Calculated properties

At the r2SCAN+rVV10 level, Ta<sub>3</sub>NbRh<sub>4</sub>In<sub>2</sub> (space group #38) (-0.8% biaxial strain in the (010) plane) shows a DOS within ~0.2 eV of E<sub>F</sub> of 0.731 states/eV per atom.
According to HSE, Ti2WAl (space group Fm-3m) has a DOS within ~0.2 eV of E<sub>F</sub> of 0.531 states/eV per atom and an average electron speed at the Fermi level of 3.887 10⁵ m/s.
According to r²SCAN, Ca<sub>2</sub>BiSb<sub>2</sub> (space group #71) (-2.4% biaxial strain in the (100) plane) has a V/N of 29.7 Å³ per atom.
According to r²SCAN, Ti<sub>5</sub>Al<sub>2</sub> (space group #12) (at 6 GPa) has a minimum optical phonon frequency ω<sub>min</sub> at the Γ point (imaginary modes negative) of 169.1 cm-1.
According to PET-OMAD-S (machine-learned potential), Ca<sub>2</sub>Al<sub>3</sub> (space group #43) has a V/N of 23.9 Å³ per atom.
At the GGA-PBEsol level, Ti<sub>3</sub>Ga (space group #59) shows a DOS within ~0.2 eV of E<sub>F</sub> of 0.902 states/eV per atom.
According to r²SCAN, PbHfO3 (space group R3m) has a computed direct gap E<sub>g</sub>,dir of 3.535 eV. Experiment gives PbHfO3 (perovskite, Pbam) a band gap of 3.4 eV (optical measurement).
According to GGA-PBEsol, Lu<sub>4</sub>Se<sub>3</sub>O<sub>4</sub> (space group #38) (remark: doubtful) has an average high-frequency dielectric constant of 14.12 and a n<sub>avg</sub> (long-wavelength limit, mean over directions) of 3.757.
According to r2SCAN+rVV10, CaNi<sub>2</sub>Ga (space group #194) has a V/N of 17.5 Å³ per atom.
According to SCAN, TaMo<sub>5</sub> (space group #12) has a DOS within ~0.2 eV of E<sub>F</sub> of 0.469 states/eV per atom.
At the BEEF-vdW level, AgZn<sub>2</sub>InO<sub>4</sub> (space group #121) (-3% uniaxial strain along [110]) shows a V/N of 14.5 Å³ per atom.
At the optPBE-vdW level, RbSnInBr<sub>4</sub>Cl<sub>2</sub> (space group #5) shows a highest Gamma-point phonon wavenumber of the calculated cell of 219.4 cm-1.
At the GGA-PBEsol level, Li<sub>2</sub>Lu<sub>2</sub>STe<sub>3</sub> (space group #5) shows a θ<sub>D</sub> from elastic constants of 114.3 K.
According to MACE-MPA-0 (machine-learned potential), rock-salt ScSe (space group Fm-3m) (+1% biaxial strain in the (001) plane) has a minimum optical phonon frequency ω<sub>min</sub> at the Γ point (imaginary modes negative) of 177.5 cm-1.
According to GGA-PBEsol, YbPdCu<sub>4</sub> (space group #216) (remark: without LO-TO splitting) has an ω<sub>max</sub>(Γ) of 311 cm-1.
At the MS-B86bl level, TiCrSn<sub>2</sub>O<sub>8</sub> (space group #71) (remark: doubtful: it includes the strain energy of another functional's geometry) shows a ΔE<sub>f</sub> of -1.90 eV atom⁻¹.
According to GGA-PBEsol, YPt<sub>2</sub>Al<sub>3</sub> (space group #191) has a minimum optical phonon frequency ω<sub>min</sub> at the Γ point (imaginary modes negative) of 98.44 cm-1.
According to EV93, rock-salt BaO (space group Fm-3m) (+1.2% biaxial strain in the (001) plane) has an average high-frequency dielectric constant of 4.001, a n<sub>avg</sub> (long-wavelength limit, mean over directions) of 2.000 and a birefringence (n<sub>e</sub> − n<sub>o</sub>) of 0.017. In experiments on unstrained BaO (Fm-3m), the electronic permittivity is 4 (298 K) and the refractive index is 1.98 (at 589.3 nm, 293 K).
According to Hartree-Fock, K<sub>2</sub>InLiTeSe (space group #24) (remark: doubtful: it relaxed to a cell whose proportions differ from the given one's by over 8%) has a computed energy gap of 5.40 eV.
At the GGA-PBEsol level, Sr<sub>2</sub>SnPbSi (space group #6) (on the lattice of Sr2SnSiGe) shows a DOS within ~0.2 eV of E<sub>F</sub> of 0.330 states/eV per atom.
According to GGA-PBEsol, CrWCu<sub>8</sub> (space group #10) has a polycrystalline shear wave velocity of 2.220 km s⁻¹ and a θ<sub>D</sub> from elastic constants of 326.7 K.
At the SevenNet-0 (machine-learned potential) level, Hf<sub>2</sub>Ta<sub>3</sub>N<sub>4</sub> (space group #164) shows a minimum optical phonon frequency ω<sub>min</sub> at the Γ point (imaginary modes negative) of 34.40 cm-1.
At the r²SCAN level, Sc<sub>2</sub>Mn<sub>2</sub>CoNi<sub>3</sub> (space group #69) (remark: without LO-TO splitting) shows an ω<sub>max</sub>(Γ) of 307 cm-1.
At the WC level, AgSc3As2Se2 (space group P-4m2) shows a V/N of 27.0 Å³ per atom.